Computed values

r2SCAN predicts that Ca3Au2Zn2Sb4 (space group P-3m1) (-1.2% biaxial strain in the (0001) plane) has a strain normal to the (0001) plane of 0.913 %.
r2SCAN predicts that CrAl (space group P4/nmm) has an elastic constant C13 of 119.5 GPa, an elastic constant C33 of 234.2 GPa, an elastic constant C44 of 152.2 GPa, a Poisson's ratio (Hill average) of 0.221, a longitudinal speed of sound in a polycrystal of 8.027 km/s and a transverse speed of sound in a polycrystal of 4.804 km/s.
PBEsol predicts that tetragonal CrFe₅Tl₂ (space group I4/mmm) has an elastic constant C13 of 107.5 GPa, an elastic constant C33 of 186.0 GPa, an elastic constant C44 of 74.88 GPa, a largest spin moment on one atom of 2.466 μB, a Poisson's ratio (Hill average) of 0.320 and a longitudinal speed of sound in a polycrystal of 4.286 km/s.
PBEsol+D3 gives monoclinic Sb₂SSeTe (space group C2/m) a theoretical band gap of 0.00 eV.
MACE-MPA-0 (machine-learned potential) gives HgPt5Pd2 (space group I4/mmm) a formation energy of 0.02 eV/atom.
r2SCAN predicts that ZrIrCuAl (space group F-43m) has a lattice constant a of 6.287 Å, a density of 9.994 g/cm³ and a mean distance to the nearest neighbour of 2.723 Å.
HSE06 gives tetragonal Sr₄Sb₂O (space group I4mm) a volume of 30.7 Å³/atom.
evGW0@r2SCAN predicts that triclinic SnC₂N₂Se₂ (space group P1̄) (under 1 GPa pressure) has a theoretical band gap of 3.51 eV.
Experiment gives TiCo3 (Pm-3m) a volume of 11.80 Å³/atom (diffraction). r2SCAN gives γ′-TiCo₃ (remark: doubtful) a volume of 11.5 Å³/atom.
PBEsol gives cubic AgPd₄Sn (space group F4̄3m) (with the lattice vectors of AgCu₄Sn) a bulk modulus of 353 GPa.
r2SCAN gives tetragonal TiPt₂Al (space group P4/mmm) (-1% biaxial strain parallel to (001)) a density of states within about 0.2 eV of the Fermi level of 0.595 states/eV per atom, a mean Fermi velocity of 4.016 10⁵ m/s, an energy relative to the unstrained cell of 1.665 meV/atom and a mean in-plane stress, positive in tension of -1.848 GPa.
HSE06 predicts that orthorhombic BaAgLiSe₂ (space group Cmme) has a bulk modulus of 41 GPa.
r2SCAN gives orthorhombic Li₂MgCl₂Br₂ (space group Cmmm) a volume of 21.6 Å³/atom.
PET-MAD-S 1.6 (machine-learned potential) gives orthorhombic Cu₃Ge (under uniaxial strain of +1% in the [100] direction) an energy relative to the unstrained cell of 0.473 meV/atom and a uniaxial stress, positive in tension of 1.243 GPa.
HSE06 gives tetragonal Ti₂NiZn₅ (space group I4/mmm) a formation energy of -0.16 eV/atom.
HSE06 gives Sc5Hf3N8 (space group R-3m) a formation energy of -2.04 eV/atom.
r2SCAN predicts that orthorhombic BaRu₂Ga₅ (space group Immm) has a volume of 21.0 Å³/atom.
Measurements on Ag2Te (monoclinic beta-Ag2Te, P21/c) find a bulk modulus of 66.48 GPa (powder, 300 K, high-pressure XRD). LDA gives orthorhombic Ag₂Te (space group Cmcm) (remark: doubtful: it relaxed to a cell whose proportions differ from the given one's by over 8%) a bulk modulus of 43 GPa.
vdW-DF3-opt1 gives tetragonal Cs₂TiClBr₅ (space group I4mm) a theoretical smallest direct gap of 1.511 eV.
LDA predicts that rhombohedral Ga₃Al₂PSb₄ (space group R3m) (remark: doubtful: it includes the strain energy of another functional's geometry) has a formation energy of -0.14 eV/atom.
r2SCAN gives monoclinic CdTiSi₂O₇ (space group C2) a formation energy of -2.83 eV/atom.
r2SCAN predicts that tetragonal LaAu₂Si₂ (space group P4/nmm) (with the lattice vectors of UAu₂Si₂) has a density of states within about 0.2 eV of the Fermi level of 0.271 states/eV per atom.
r2SCAN gives rhombohedral Mo₁₅Sn₂Se₁₉ (space group R3̄c) a lowest optical phonon at the zone centre (negative if imaginary) of -42.57 cm⁻¹.
r2SCAN gives Ba4Co2AuZn (space group P-6m2) a density of 5.163 g/cm³, a mean distance to the nearest neighbour of 2.979 Å, a lattice constant a of 4.472 Å, a lattice constant c of 17.26 Å and a mean distance from the Co site to its 3 nearest neighbours of 2.582 Å.
PET-OMat-S (machine-learned potential) predicts that OsCoSn4 (space group I422) has a volume of 19.5 Å³/atom.
MGGAC gives hexagonal HfZrCu₂Ga₂ (space group P6̄m2) (P6̄m2 configuration, 75% heteroatomic pairs) a density of states within about 0.4 eV of the Fermi level of 0.474 states/eV per atom.
r2SCAN predicts that hexagonal Al₄SiC₄ (space group P6₃mc) (biaxially strained by -3% in the (0001) plane, cell otherwise fixed) has a mean electron effective mass of 0.34 m_e.
PET-OMat-S (machine-learned potential) gives tetragonal V₄CrFe₃ (space group P4/mmm) a lowest optical phonon at the zone centre (negative if imaginary) of 87.30 cm⁻¹.
rVV10 predicts that orthorhombic C₄H₁₀N₂O₂ (space group Pnma) (+1.6% biaxial strain parallel to (100)) has a mean electron effective mass of 2.29 m_e.
DSH gives HAlSeO5 (space group C2/c) a theoretical smallest direct gap of 7.904 eV.
SevenNet-l3i5 (machine-learned potential) gives orthorhombic Mg₂HgSSe₂ (space group Cmc2₁) (remark: without LO-TO splitting) a highest zone-center phonon frequency of 317 cm-1.
SCAN+rVV10 predicts that tetragonal Ba₂PdO₂F₂ (space group I4/mmm) has a density of states within about 0.2 eV of the Fermi level of 0.469 states/eV per atom.